PbHfO3 [C2/m, monoclinic] by r2SCAN+rVV10 => cell volume per atom 15.0 Å³/atom; vs experiment: PbHfO3 (Pbam): volume 14.10 Å³/atom (100 K, diffraction)
MgGaAlO4 [R3m, rhombohedral] by GGA-PBEsol => cell volume per atom 10.2 Å³/atom
MnRuNiAl [F-43m, cubic] by HSE => cell volume per atom 13.0 Å³/atom
La4AsTe3 [Cmmm, orthorhombic] by PET-OMAD-S (machine-learned potential) => cell volume per atom 31.7 Å³/atom
K2MgSnS4 [I-42m] by r2SCAN+D3(BJ)-ATM => cell volume per atom 24.5 Å³/atom
KNaAl2Po3Te [C2, monoclinic] by GGA-PBEsol => cell volume per atom 31.3 Å³/atom
BaLaRu2Ge2 [P4mm, tetragonal] by PET-OMAD-S (machine-learned potential) => cell volume per atom 23.1 Å³/atom
VPt3Zn2 [P4/mmm, tetragonal] by HSEsol => cell volume per atom 13.8 Å³/atom
Ga5AlN2P4 [P3m1, trigonal] by GGA-PBEsol => cell volume per atom 17.1 Å³/atom
alpha-B6O, pressure: 6 GPa by GGA-PBEsol => cell volume per atom 7.1 Å³/atom; vs experiment: B6O (R-3m) at ambient pressure: volume 7.37 Å³/atom (diffraction)
Al2Ga2Sb3P [Cmm2] by rev-vdW-DF2 => cell volume per atom 27.1 Å³/atom
ZrRh2Cu [P4/mmm, tetragonal] by HSE => cell volume per atom 14.7 Å³/atom
ordered Si0.5Sn0.5 [P6_3mc, hexagonal] by HSE => cell volume per atom 27.1 Å³/atom
CsCuC2 [P4/mmm, tetragonal] by HSE => cell volume per atom 29.0 Å³/atom
Re2FeAl [Pmmm] by HSE (remark: doubtful) => cell volume per atom 14.0 Å³/atom
Zr2Co2Cu [Immm, orthorhombic] by HSE => cell volume per atom 15.3 Å³/atom
LaYIr2Al [C2, monoclinic] by SevenNet-0 (machine-learned potential) => cell volume per atom 21.7 Å³/atom
Nb5Pd [Cmmm, orthorhombic] by LDA => cell volume per atom 16.6 Å³/atom
Li2SrSiO4 [I-42m] by MACE-MPA-0 (machine-learned potential) => cell volume per atom 11.5 Å³/atom
MgI2 [I-42d, tetragonal] by GGA-PBEsol => cell volume per atom 40.7 Å³/atom; vs experiment: MgI2 (P-3m1): volume 34.18 Å³/atom (150 K, diffraction)
ZrV3In2C2 [P3m1, trigonal] by GGA-PBEsol => cell volume per atom 14.2 Å³/atom
HgSc2Se2Te2 [C2, monoclinic], under biaxial strain of +3% in the (001) plane by N12 => cell volume per atom 34.2 Å³/atom
Heusler VNi2Sn [Fm-3m, cubic] by rMS-RPBEl => cell volume per atom 13.7 Å³/atom; vs experiment: volume 13.74 Å³/atom (diffraction)
Ba5La [P4/mmm, tetragonal] by HISS (remark: doubtful: it relaxed to a cell whose proportions differ from the given one's by over 8%) => cell volume per atom 62.8 Å³/atom
KNa2VO4 [I-42m, tetragonal] by r²SCAN => cell volume per atom 14.9 Å³/atom
YSeO [Cmce, orthorhombic] by BLYP => cell volume per atom 19.2 Å³/atom
ZrTiPd [P4/nmm, tetragonal], under biaxial strain of -1.6% in the (001) plane by MACE-MPA-0 (machine-learned potential) => cell volume per atom 18.0 Å³/atom
SeF6 [Im-3m, cubic], pressure: 8 GPa by CHGNet 0.3.0+D3(BJ) (machine-learned potential) => cell volume per atom 12.7 Å³/atom
B3P2Sb [P3m1, trigonal], under biaxial strain of +1.5% in the (0001) plane by PET-OMat-S (machine-learned potential) => cell volume per atom 14.3 Å³/atom
SrCdBiF [P4/nmm], -1% uniaxial strain along [110] by r²SCAN => cell volume per atom 24.6 Å³/atom
Ga3Al2AsSb4 [R3m, rhombohedral] by LDA => cell volume per atom 26.9 Å³/atom
Na2Ag2Al [Immm, orthorhombic] by GGA-PBEsol => cell volume per atom 22.6 Å³/atom